formula, space group, system, functional, remark, result, measured
Ti3Mo3IrAl, R3, -, DFT (LDA), -, E_form -0.42 eV per atom, -
In2BNP2, Cm, -0.75% uniaxial strain along [001], DFT (PBEsol), -, lowest optical phonon frequency at Γ (imaginary shown as negative) 66.83 cm⁻¹, -
ordered NbS0.75Se1.25, P3m1, -, rVV10, without LO-TO splitting, highest Γ-point phonon frequency 347 cm⁻¹, -
ZrTaMn2, Cmmm, -, DFT (r2SCAN), -, cell volume per atom 15.1 Å3/atom, -
GaAlNP, P3m1, -, DFT (LDA), -, cell volume per atom 15.2 Å3/atom, -
TiPt4Al3, I4/mmm, -, r²SCAN+SOC, -, density of states N(E) averaged over approximately E_F ± 0.2 eV 0.408 states/eV per atom, -
MoGaO3, P21/m, -, DFT (r2SCAN), not the ground state, average distance d_avg from Ga to the 5 nearest atoms 1.942 angstrom, -
Co3InAl2, P4/mmm, -, DFT (PBEsol), -, cell volume per atom 12.4 Å3/atom, -
WTiPd4, P4/mmm, -, WC, -, calculated energy gap 0.00 eV, -
InGa6P7, R3m, ε_biax = -2% in the (0001) plane, GFN1-xTB (tight binding), -, E_strained − E_unstrained 8.864 meV/atom; mean in-plane stress (negative in compression) -3.213 GPa, -
ordered In0.75Ga0.25Bi, I-42m, -, DFT (r2SCAN), -, lowest optical phonon frequency at Γ (imaginary shown as negative) 25.58 cm⁻¹, -
ferroelectric lithium metaniobate, -, -, DFT (LDA), doubtful: it includes the strain energy of another functional's geometry, energy relative to the P4mm phase -95.84 meV/atom, -
wurtzite aluminum monophosphide, P6_3mc, ε_biax = +0.8% in the (0001) plane, DFT (r2SCAN), without LO-TO splitting, highest Γ-point phonon frequency 432 cm⁻¹, -
Hf2ZrNi, P4/mmm, -, DFT (PBEsol), -, Debye temperature Θ_D from the average sound velocity 277.8 K, -
In4NP3, R3m, "+3% biaxial strain in the (0001) plane, other dimensions held", DFT (PBEsol), "doubtful: the average over energy may be far from the value at the Fermi level itself, and can even change the other way", density of states N(E) averaged over approximately E_F ± 0.2 eV 0.063 states/eV per atom, -
CdInPS, R3m, -, DFT (LDA), -, cell volume per atom 24.3 Å3/atom, -
Au2HgSiSe2Te2, Fmm2, -, hybrid DFT (HSE06), -, calculated minimum direct energy gap 0.211 eV, -
gold(III) phosphate (AuPO4), I-4, -, DFT (PBEsol), doubtful: two programs disagree under PBEsol, directional harmonic mean hole mass ⟨1/m_h*⟩⁻¹ 3.217 m0, -
zinc silicon nitride (ZnSiN2), R3m, at 10 gigapascals, TASK, -, calculated energy gap 1.91 eV, -
LiHfCu4, F-43m, -, PET-OMAD-S (machine-learned potential), -, E_form -0.12 eV per atom, -
SrAuZn3, Fmm2, -, optPBE-vdW, -, density of states N(E) averaged over approximately E_F ± 0.4 eV 0.494 states/eV per atom, -
W2Mo2S7Se, P3m1, "under biaxial strain of +1.5% in the (0001) plane, other dimensions fixed", DFT (LDA), -, calculated minimum direct energy gap 1.114 eV, -
Rb2SnBrI3, Immm, -, evGW@r²SCAN, -, calculated energy gap 2.10 eV, -
AlBNP, P3m1, ε_biax = -0.75% in the (0001) plane, DFT (r2SCAN), -, E_strained − E_unstrained 1.996 meV/atom; mean in-plane stress (negative in compression) -3.570 GPa, -
AuAlF6, R-3, on the lattice of CuAlF6, DFT (PBEsol), "doubtful: the cells may be in different spin or electronic states, so their differences needn't come from the stated change; without LO-TO splitting", highest Γ-point phonon frequency 599 cm⁻¹, -
palladium diselenide (PdSe2), P2_1/c, ε_biax = -1% in the (001) plane, DFT (LDA), -, cell volume per atom 19.7 Å3/atom, unstrained PdSe2 (Pbca): volume 21.20 Å³/atom (diffraction)
Al2S2Se, Cc, -, DFT (PBEsol), -, lowest optical phonon frequency at Γ (imaginary shown as negative) 67.15 cm⁻¹; average high-frequency dielectric constant 5.419; n_∞ (orientational average) 2.328, -
AgCuZnSiSe4, I-4, ε_biax = -1% in the (100) plane, HSE12, -, cell volume per atom 22.7 Å3/atom, -
Au2AgZn, P4/mmm, at 12 gigapascals, PET-OMAD-S (machine-learned potential), -, lowest optical phonon frequency at Γ (imaginary shown as negative) 75.97 cm⁻¹, -
AlPdNiIn, F-43m, -, hybrid DFT (HSE06), without LO-TO splitting, highest Γ-point phonon frequency 227 cm⁻¹, -
Al2Ga2GeSb2Te, C2, -, MS0, -, directional harmonic mean hole mass ⟨1/m_h*⟩⁻¹ 0.160 m0; Ga4GeSb2Te–Al4GeSb2Te mixing energy (I-42m endmembers as reference) 0.974 meV/atom, -
Ga7P2As4Sb, R3m, -, PET-OMAD-S (machine-learned potential), -, K_0 64 GPa, -